- CuSnO₂ (I4mm): PBEsol electronic DOS in a window of about ±0.2 eV centered on the Fermi energy 0.546 states/eV per atom, mean Fermi velocity ⟨vF⟩ 3.145 10⁵ m/s, maximum atom-resolved spin moment 0.000 Bohr magnetons
- Na₄H₃F (P4/mmm), (110)-oriented surface, 4.7 Å film: PBEsol+D3(BJ) (remark: doubtful: it includes the strain energy of another functional's geometry) surface energy γ 0.45 J/m^2
- TaVC2 (P4/mmm), (110) surface, 6.5 Å film: PBEsol surface energy γ 1.66 J/m^2
- ordered Ga₀.₄Al₀.₆P₀.₈As₀.₂ (R3m): PBEsol (remark: without LO-TO splitting) maximum zone-center phonon frequency (no LO-TO splitting) 453 1/cm
- Ga2AlPAs2 (P3m1), (11-20) surface, 5.9 Å film: PBEsol electron affinity χ 5.02 eV
- ordered InP₀.₂As₀.₈ (R3m): SevenNet-l3i5 (machine-learned potential) G_VRH 23.29 GPa, Hill-averaged Young's modulus 60.45 GPa, elastic stiffness constant C11 83.19 GPa, elastic stiffness constant C12 34.54 GPa, elastic stiffness constant C13 30.89 GPa, elastic stiffness constant C33 88.94 GPa
- SnPtTe₄ (P2/m), neutral C at an interstitial site (Cᵢ), 24-atom cell: TPSS electronic DOS in a window of about ±0.4 eV centered on the Fermi energy 0.414 states/eV per atom
- orpiment (As₂S₃): r²SCAN+D3(BJ) atomic volume 23.5 Å³/atom [measured: volume 23.14 Å³/atom (diffraction)]
- Heusler LiNi₂Sn, (110)-oriented surface, 10.6 Å film: r2SCAN electronic DOS in a window of about ±0.2 eV centered on the Fermi energy 0.625 states/eV per atom
- NbMo (Cmmm), under -1.5% of biaxial strain in the (100) plane: optB88-vdW electronic DOS in a window of about ±0.4 eV centered on the Fermi energy 0.644 states/eV per atom
- HgSe, (110) slab, about 9 Å thick, with Te for the outermost Se: PBEsol electron affinity χ 4.34 eV
- ordered AlP₀.₅As₀.₂₅Sb₀.₂₅ (Pmm2): PBE (remark: doubtful) static εr 11.7
- ordered Ga₀.₂Al₀.₈P₀.₂As₀.₈ (R3m), Ge on the As site (Ge(As)) (site 2 of 4), 1 in 16: PBEsol (remark: doubtful: it includes the strain energy of another functional's geometry) substitution energy 1.32 eV
- rock-salt MgO: MACE-MPA-0 (machine-learned potential) K0 148 GPa [measured: bulk modulus 160 GPa (NaCl-type cubic, powder, 300 K, synchrotron XRD in diamond-anvil cell)]
- w-BN, (112̄0)-oriented surface, 7.7 Å film: PBE ionization energy 6.63 eV
- LiBr (I4/mmm), neutral Li vacancy (V(Li)), under +2% of biaxial strain in the (001) plane, 32-atom cell, Br-rich: LDA E_form 0.47 eV
- Si₆C₅Ge (R3), neutral Si vacancy (V(Si)) (site 1 of 4), 24-atom cell, from the pure elements: rSCAN (remark: doubtful: it includes the strain energy of another functional's geometry) E_form 5.02 eV
- Li2TaNbO6 (R3), neutral Li-on-Nb antisite, 40-atom cell: PBE average nearest-neighbor outward relaxation at the defect site 0.116 Å, greatest distance moved by any host atom 0.263 Å
- NiCu₂ (Immm), (100)-oriented surface, 6.2 Å film: WC (remark: doubtful: it includes the strain energy of another functional's geometry) surface energy γ 2.18 J/m^2
- AgAl (R3̄m): PBE+D3(BJ) electronic DOS in a window of about ±0.2 eV centered on the Fermi energy 0.317 states/eV per atom, mean Fermi velocity ⟨vF⟩ 10.18 10⁵ m/s
- Li₇Sn₂ (Cmmm), neutral Sn-on-Li antisite defect (Sn(Li)) (site 1 of 6), 36-atom cell: PBEsol electronic DOS in a window of about ±0.4 eV centered on the Fermi energy 0.245 states/eV per atom
- Al₂Cu (P2/m), (001)-oriented surface, 19.6 Å film: LDA (remark: doubtful: it includes the strain energy of another functional's geometry) surface energy γ 1.19 J/m^2
- CrSBr (Pmmn): PW91+U net spin moment 1.00 μB per atom [measured: saturation moment per atom 0.9167 μB (orthorhombic layered van der Waals, single crystal, in a saturating field, magnetization)]
- C (Fd3̄m), (111)-oriented surface, 16.5 Å film, hydrogen-capped: PBEsol ionization energy 3.25 eV
- FeAs₂, (100) slab, about 10 Å thick, with Bi for the outermost As: PBEsol work function 4.15 eV
- face-centered cubic Al, (111)-oriented surface, 11.5 Å film: WC electronic DOS in a window of about ±0.2 eV centered on the Fermi energy 0.421 states/eV per atom
- ordered SnS₁.₅Se₀.₅ (Ima2), P on the Se site (P(Se)), 1 in 4: PBE+D3 (remark: doubtful: it includes the strain energy of another functional's geometry) substitution energy 1.86 eV
- Hf2Zr3NbN6 (P2/m), S substituting for N (next to 1 Hf, 1 Nb and 4 Zr), 1 in 12: PBEsol lattice parameter a 5.592 Å, unit-cell parameter b 3.230 Å, unit cell dimension c 7.895 Å, mean dopant-site bond length (CN = 6) 2.458 Å, relative change in volume per atom 3.936 %
- nickeline (NiAs) (P63/mmc), neutral As-on-Ni antisite, 32-atom cell: PBEsol electronic DOS in a window of about ±0.4 eV centered on the Fermi energy 0.530 states/eV per atom
- Ba₂SnO₄, (001) slab, about 13 Å thick, with Sr for the outermost Ba: PBE ionization energy 4.49 eV
- Cu (Fm3̄m), (001)-oriented surface, 3.6 Å film: LDA (remark: doubtful: it includes the strain energy of another functional's geometry) surface energy γ 2.01 J/m^2 [measured: Cu (Fm-3m): mean surface energy 1.72 J/m² (solid at melting point)]
- Na₂LiNi₃O₆ (P1̄), (001)-oriented surface, 6.2 Å film: PBE net spin moment 0.25 μB per atom